Simulation summary

Compound; Space group; System; observed; Theory; Result
BeCd3S4; I-42m; +2% uniaxial strain along [110], other dimensions held; -; PBEsol0; calculated smallest direct gap 3.135 eV
Ag4Zn2SnSiO8; P1, No. 1; -1.6% biaxial strain in the (100) plane; -; HSE06; "calculated smallest direct gap 1.676 eV; energy difference ΔE with respect to the unstrained lattice 2.896 meV per atom; mean biaxial stress (tension positive) -1.883 GPa"
C5H6IN3O2; P2_12_12_1, No. 19; -; optical gap = 2.53 eV (UV-Vis transmission cutoff); HSE06+D3(BJ); calculated smallest direct gap 2.579 eV
LaNa3S3; R-3, No. 148; -; -; LDA (VWN); calculated smallest direct gap 2.903 eV